Task: estimate the PBE result for cubic gallium arsenide (ε_[110] = +2%, uniaxial).
Answer: atomic volume 24.3 Å³/atom
Measurements on unstrained GaAs (F-43m) find a volume of 22.59 Å³/atom (diffraction).

Task: estimate the PBEsol result for gamma-lithium phosphate (-2% equibiaxial strain in (001)).
Answer: a-axis lattice constant 10.27 Å, b-axis lattice constant 5.982 Å, lattice parameter c 4.992 Å, ρ_calc 2.508 g/cc, mean nearest-neighbour distance 1.682 Å and minimum first-shell coordination distance d_min of O 1.544 Å
Measurements on Li3PO4 (Pnma) find a = 10.53, b = 6.12, c = 4.93 Å (diffraction, on the paper's own axes). Measurements on unstrained Li3PO4 (orthorhombic (S1_2), Pnma) find a density of 2.45 g/cm³.

Task: estimate the PBE+D3(BJ) result for VInAs2I2 (Cm).
Answer: calculated electronic band gap 0.00 eV

Q: What does PET-OMat-S (machine-learned potential) give for β-zinc metaphosphate (ε_[010] = -0.5%, uniaxial)?
A: The energy relative to the unstrained structure is 0.072 meV atom⁻¹ and the longitudinal stress in uniaxial tension (+) or compression (−) is -0.309 GPa.

Task: estimate the revPBE result for PdCo2Fe3 (Cmmm) (remark: doubtful: it includes the strain energy of another functional's geometry).
Answer: enthalpy of formation -0.01 eV/atom

Task: estimate the PBE result for Ti3ZrSi4 (Pmm2).
Answer: density of states N(E) averaged over approximately EF ± 0.2 eV 0.475 states/eV per atom

Q: What does PBE give for YSc2Ga3N6 (Cm) (remark: doubtful: it includes the strain energy of another functional's geometry)?
A: The enthalpy of formation is -0.85 eV/atom.

Task: estimate the r2SCAN result for Sc4ZnCdO8 (F-43m) (strained +4.5% in shear between [110] and [001]).
Answer: mean nearest-neighbour distance 2.082 Å, minimum first-shell coordination distance d_min of O 2.030 Å and longest O–neighbour distance in the first coordination sphere 2.170 Å

Q: What does PBEsol give for GeSi5C5Sn (Cm)?
A: The a-axis lattice constant is 12.27 Å, the b-axis lattice constant is 3.228 Å, the lattice parameter c is 7.899 Å, the ρ_calc is 4.306 g/cc, the mean nearest-neighbour distance is 1.959 Å and the interaxial angle β in the conventional cell is 105.1 degrees.

Task: estimate the PBEsol result for niobium phosphide (I4_1md) (ε_[001] = -2%, uniaxial).
Answer: ⟨ε⊥⟩ 0.519 %

Q: What does PBE+U give for Cu2VOF4 (Cmcm)?
A: The a-axis lattice constant is 4.028 Å, the b-axis lattice constant is 10.69 Å and the lattice parameter c is 10.04 Å.

Q: What does PBEsol give for AlGa4InAs6 (P3m1) (ε_[0001] = -1.5%, uniaxial)?
A: The a-axis lattice constant is 4.051 Å, the lattice parameter c is 19.74 Å, the ρ_calc is 5.152 g/cc, the mean nearest-neighbour distance is 2.453 Å, the minimum first-shell coordination distance d_min of As is 2.432 Å and the longest As–neighbour distance in the first coordination sphere is 2.605 Å.

Q: What does PW91 give for B2 HfPt (Pm-3m)?
A: The density of states N(E) averaged over approximately EF ± 0.2 eV is 0.796 states/eV per atom and the mean magnitude of the group velocity on the Fermi surface is 6.198 10⁵ m/s.

Q: What does MACE-MPA-0 (machine-learned potential) give for In2GeHfO7 (Cm)?
A: The polycrystalline shear modulus in the Voigt-Reuss-Hill approximation is 40.01 GPa, the modulus of elasticity (Hill average) is 107.2 GPa, the ν (Hill average) is 0.339, the speed of sound (longitudinal, polycrystalline) is 5.183 km s⁻¹, the polycrystalline shear wave velocity is 2.557 km s⁻¹ and the θD from elastic constants is 349.5 K.

Task: estimate the r2SCAN+D3(BJ) result for Al2GaN3 (P3m1) (remark: doubtful).
Answer: harmonic mean of the directional hole effective masses 0.586 mₑ

Task: estimate the PET-OMAD-S (machine-learned potential) result for Ga2PAs (Cm).
Answer: enthalpy of formation -0.35 eV/atom

Task: estimate the r2SCAN result for Si5C4Ge (Imm2).
Answer: atomic volume 11.9 Å³/atom

Task: estimate the PBEsol result for TiZrBa2O6 (Fm-3m).
Answer: a-axis lattice constant 8.142 Å, ρ_calc 6.273 g/cc, mean nearest-neighbour distance 2.169 Å, minimum first-shell coordination distance d_min of Ti 1.976 Å and longest Ti–neighbour distance in the first coordination sphere 1.976 Å

Task: estimate the rev-vdW-DF2 result for BiZnPbBr (P-6m2).
Answer: atomic volume 29.6 Å³/atom

Task: estimate the LDA result for a sheet of GaSbSe2Te (+1.5% biaxial strain in its plane).
Answer: energy relative to the unstrained structure 3.598 meV atom⁻¹ and mean in-plane 2D stress (positive = tensile) 1.423 N/m

Q: What does LDA give for ZrPbBr6 (P312)?
A: The atomic volume is 31.9 Å³/atom.

Q: What does PBE give for HfCdRb2Se4 (P-6m2) (-0.75% equibiaxial strain in (0001)) (remark: doubtful)?
A: The density of states N(E) averaged over approximately EF ± 0.2 eV is 0.538 states/eV per atom.

Task: estimate the LDA result for Zn3SeTe2 (I-4m2).
Answer: θD from elastic constants 244.2 K

Task: estimate the WC result for Al5P4As (Cm) (remark: doubtful: it includes the strain energy of another functional's geometry).
Answer: enthalpy of formation -0.57 eV/atom

Task: estimate the PBE result for Pb2TiHfO6 (P4/mmm).
Answer: enthalpy of formation -2.35 eV/atom

Q: What does PBEsol give for Re3B (Cmcm) (-1.5% biaxial (001) strain at constant perpendicular cell length)?
A: The density of states N(E) averaged over approximately EF ± 0.2 eV is 0.550 states/eV per atom, the energy relative to the unstrained structure is 16.54 meV atom⁻¹ and the half-trace of the in-plane stress tensor (compression negative) is -14.83 GPa.

Q: What does PBEsol give for lead titanate (Pm-3m) (with the lattice vectors of PbHfO3)?
A: The lowest zone-center optical phonon frequency (negative if imaginary) is -325.9 cm^-1, the average electronic part of the relative permittivity is 9.039, the n∞ (orientational average) is 3.006 and the extraordinary minus ordinary refractive index is 0.000.
Experiment gives unstrained PbTiO3 (P4mm) an electronic permittivity of 6.25. Experiment gives unstrained PbTiO3 (tetragonal, P4mm) a refractive index of 2.75 (at 589 nm).

Task: estimate the PBE result for V2TiWO8 (C2/m) (ε_[100] = +1.5%, uniaxial).
Answer: density of states N(E) averaged over approximately EF ± 0.4 eV 0.512 states/eV per atom, spin polarization around the Fermi energy 72.95 %, max. atomic spin moment ms 1.501 μ_B, energy relative to the unstrained structure 1.022 meV atom⁻¹ and longitudinal stress in uniaxial tension (+) or compression (−) 2.244 GPa

Q: What does rVV10 give for MoWSe2Te2 (P-6m2) (ε_[1-100] = +0.75%, uniaxial)?
A: The energy relative to the unstrained structure is 0.551 meV atom⁻¹ and the longitudinal stress in uniaxial tension (+) or compression (−) is 0.975 GPa.

Task: estimate the SevenNet-0 (machine-learned potential) result for CsCl-type GdAu.
Answer: enthalpy of formation -0.85 eV/atom

Task: estimate the HSE06@PBE result for Nb2TaNa3O9 (P-3m1).
Answer: calculated minimum direct energy gap 3.865 eV

Task: estimate the r2SCAN result for Nb5TiCN5 (P3m1) (at p = 8 GPa).
Answer: a-axis lattice constant 3.084 Å, lattice parameter c 15.14 Å, ρ_calc 7.915 g/cc and mean nearest-neighbour distance 2.158 Å